Crystal & Symmetry & System & experiment & Method & Remark & Result \\
\hline
Ge$_{2}$SbGaTe$_{5}$ & P3m1 & Pb-on-Sb substitution ($\mathrm{Pb_{Sb}}$), 1-in-4 replacement & - & optB88-vdW & doubtful: it includes the strain energy of another functional's geometry & ΔE$_{sub}$ -0.4 eV \\
ScGaAl$_{2}$P$_{4}$ (scandium gallium aluminum phosphide) & P4/mmm & (110) slab, 5.2 Å thick layer & - & DFT (LDA) & - & DOS within ~0.2 eV of E$_{F}$ 0.305 states/eV per atom \\
WTe2 & Pmn21 & sheet, 2 layers & - & DFT-PBE & - & DOS within ~0.2 eV of E$_{F}$ 0.184 states/eV per atom \\
Ti3Mo3Al2C4 & P3m1 & W substituting for Mo (site 3 of 3), 1 in 12 & - & SevenNet-0 (machine-learned potential) & - & ΔE$_{sub}$ 0.1 eV \\
CuPt-ordered GaP$_{0.5}$As$_{0.5}$ (11$\bar{2}$0) surface & - & 5.9 Å thick layer & - & PET-OMat-S (machine-learned potential) & - & E$_{surf}$ 0.7 J/m^2 \\
intermetallic ScCd$_{3}$ & P6$_{3}$/mmc & - & volume = 21.05 Å³/atom (diffraction) & DFT-PBEsol & - & volume 20 Å³/atom \\
SnGe$_{2}$ (tin germanide) & P$\bar{3}$m1 & B-on-Ge substitution ($\mathrm{B_{Ge}}$) (next to 4 Ge), 1-in-16 replacement & - & DFT-PBE & - & lattice parameter a 4.217 Å; unit cell dimension c 10.43 Å; average distance from the dopant site to its 4 nearest neighbors 2.229 Å; change in cell volume per atom -4.123 % \\
Fe2Co & - & (010) film, about 8 Å thick ({110} on the underlying cubic axes), with Ru for the outermost Fe & - & DFT-r2SCAN & - & net magnetization 1.8 μB/atom \\
GeSb$_{2}$Se$_{4}$ & - & two-dimensional (2D) nanosheet & - & DFT (LDA) & doubtful & electron work function 5.1 eV \\
SrPbZrTiO$_{6}$ & Pmm2 & - & - & DFT-PBE & - & E$_{form}$ -2.8 eV atom⁻¹ \\
full-Heusler FeCo$_{2}$Si & - & neutral Si monovacancy ($\mathrm{V_{Si}}$), 32 atoms per supercell, pure elements as reference & - & PET-OMat-S (machine-learned potential) & - & ΔE$_{f}$ 2.4 eV \\
ordered In$_{0.2}$Ga$_{0.8}$P (010) surface & Cm & 5.8 Å thick layer & - & HSE06@PBE & - & calculated band gap 1.1 eV \\